LiAu3 (Pm-3m) | RPBE | cell parameter a 4.105 angstrom; vs experiment: a = 3.973 Å (diffraction)
zinc blende GaN with La on 33.3% of the cation sites, stress-free, one quasi-random Ga32La16N48 cell | DFT (LDA) (remark: not checked against measurements) | a-axis lattice constant 4.773 angstrom
layered hexagonal polymorph of Al0.67Sc0.33N (kept unbuckled) containing 2.08% titanium in its cation sublattice and 2.08% carbon in its anion sublattice, σ = 0, single SQS configuration, Al31Sc16TiCN47 | DFT-PBEsol (remark: not checked against measurements) | a-axis lattice constant 3.440 angstrom | cell parameter c 4.275 angstrom
wurtzite AlN alloyed with Sc at 50% of cation sites, where Sc-containing and Sc-free basal cation planes alternate, fully relaxed Al24Sc24N48 supercell | hybrid DFT (HSE06) | a-axis lattice constant 3.324 angstrom | cell parameter c 5.142 angstrom
planar-constrained hexagonal h-AlN with 16.7% of the cations replaced by Y, in-plane cell vectors of the wurtzite phase's (0001) plane scaled by -1% biaxial strain, one special quasi-random Al40Y8N48 cell | r2SCAN+rVV10 (remark: not checked against measurements) | a-axis lattice constant 3.192 angstrom | cell parameter c 4.759 angstrom
Y3Pd2Si3 (Cmcm), axes a < b < c | DFT (r2SCAN) | cell parameter a 4.255 angstrom | cell length b 10.408 angstrom | cell parameter along the c axis 14.184 angstrom
sphalerite-structure GaN:(Zn,Ti) with 8.33 at.% Zn and 8.33 at.% Ti relative to all cations, σ = 0, single SQS configuration, Ga40Zn4Ti4N48 | r2SCAN+rVV10 (remark: not checked against measurements) | a-axis lattice constant 4.505 angstrom
rock-salt MgO with 5 Be for Mg in 16 formula units, one quasi-random cell, stress-free, space group P1, pseudocubic axes a ≤ b ≤ c | DFT-PBEsol (remark: not checked against measurements) | a-axis lattice constant 4.019 angstrom | b-axis length 4.200 angstrom | unit-cell edge length c 4.311 angstrom | V_cell/Z 18.18 Å^3 | largest deviation of α, β or γ from 90° 1.8 degrees
CsCl-type CaHg (Pm-3m, no. 221) | RPBE | cell parameter a 3.869 angstrom; vs experiment: a = 3.759 Å (CsCl type)
ZrO2:Gd (Pca2₁, 6.25% cation-site substitution, 1.56% of O sites vacant for charge balance), (001) film, in-plane biaxial strain -1%, a single quasi-random Zr30Gd2O63 configuration | DFT (LDA) (remark: not checked against measurements) | a-axis lattice constant 5.164 angstrom | b-axis lattice constant 4.992 angstrom | cell parameter c 5.110 angstrom
FeSi-type PdAl | RPBE | cell parameter a 4.9404 angstrom; vs experiment: a = 4.867 Å (FeSi type (B20), high-temperature phase)
B2 PdCu (Pm-3m, no. 221) | RPBE | cell parameter a 3.0461 angstrom; vs experiment: a = 2.994 Å (CsCl type)
wurtzite AlN doped with Sc (33.3% of all cation sites), with the dopants filling adjacent c-planes in sequence, fully relaxed Al32Sc16N48 supercell | DFT (LDA) | a-axis lattice constant 3.210 angstrom | cell parameter c 5.083 angstrom
zincblende Ga0.75Sc0.25N with 16.7% Al cation substitution, σ = 0, single SQS configuration, Ga28Sc12Al8N48 | DFT (LDA) | a-axis lattice constant 4.524 angstrom
polar orthorhombic (Pca21) ZrO2, (001) film at +3% biaxial strain | r2SCAN+rVV10 (remark: not checked against measurements) | a-axis lattice constant 5.429 angstrom | b-axis lattice constant 5.213 angstrom | cell parameter c 5.002 angstrom
Al/V co-substituted Pca2₁ HfO2 (Al on 6.25% of cation sites, V on 6.25% of cation sites), σ = 0, single SQS configuration, Hf28Al2V2O64 | hybrid DFT (HSE06) (remark: not checked against measurements; the polar phase is strongly distorted) | a-axis lattice constant 5.338 angstrom | b-axis lattice constant 4.971 angstrom | cell parameter c 5.052 angstrom